compound; symmetry; theory; remark; result; lab value
Li₂NiAlO₄; P2/c; r2SCAN+U; -; magnetic moment per atom 0.00 Bohr magnetons per atom; -
Ni₂Pd₄CuZn; P4/mmm; r2SCAN; -; "calculated density 10.47 g/cm³; decomposition energy (negative if stable) 59 meV atom⁻¹; atomisation energy per atom 4.05 eV/atom; total density of states (TDOS) at EF 0.67 per eV per atom"; -
K₂VBr₄; Pbam; PBE; -; magnetic moment per atom 0.00 Bohr magnetons per atom; -
NpMgGe; P4/nmm; PBE; -; magnetic moment per atom 1.65 Bohr magnetons per atom; -
Ca₂Rh₅B₄; Fmmm; r2SCAN; -; volume 13.6 Å³/atom; volume = 13.54 Å³/atom (diffraction)
MgMn₂ReO₆; R3; PBE+U; -; "largest atom-resolved magnetic moment 4.18 μB; saturation magnetization 0.10 T; absolute value of the spin polarization at EF 100 %; energy change from FM to the most stable non-FM ordering -23 meV per magnetic atom"; -
TiV₂O₆; P4₂/mnm; r2SCAN; -; magnetic moment per atom 0.22 Bohr magnetons per atom; -
Mn₄Ni₃Sb₄; P-43m; r2SCAN; -; "calculated density 7.31 g/cm³; decomposition energy (negative if stable) 35 meV atom⁻¹; atomisation energy per atom 3.69 eV/atom; total density of states (TDOS) at EF 0.29 per eV per atom"; -
Be₃AlCrN₅; P2₁; r2SCAN; -; "calculated density 3.37 g/cm³; decomposition energy (negative if stable) 147 meV atom⁻¹; atomisation energy per atom 5.20 eV/atom"; -
ScHf₂V₂F₁₅; R3c; r2SCAN+U; the magnetic order is undecided; "largest atom-resolved magnetic moment 2.27 μB; saturation magnetization 0.00 T; energy change from FM to the most stable non-FM ordering -1 meV per magnetic atom"; -
SrSnN₂; R-3m; r2SCAN; -; theoretical direct band gap 1.52 eV; -
EuCd(CO3)2; R-3; r2SCAN+U, with Eu²⁺ and U = 5 eV; -; "position of the lowest unoccupied 4f level (r2SCAN+U) 12.6 eV; position of the highest occupied 4f level (r2SCAN+U) 2.0 eV"; -
MnVO₃; Cc; r2SCAN; -; "calculated density 5.07 g/cm³; decomposition energy (negative if stable) 37 meV atom⁻¹; atomisation energy per atom 5.64 eV/atom"; -
NiV₂N₂; I4/mmm; r2SCAN; -; "largest atom-resolved magnetic moment 0.88 μB; saturation magnetization 0.00 T; absolute value of the spin polarization at EF 0.0 %; energy change from FM to the most stable non-FM ordering -52 meV per magnetic atom"; -
monoclinic chromous sulfide; -; r2SCAN linear response, Monte Carlo; -; T_N (linear response) 498 K; Néel temperature = 460 K (monoclinic)
K₂BaCrCl₆; P-1; r2SCAN+rVV10; -; formation energy -2.24 eV/atom; -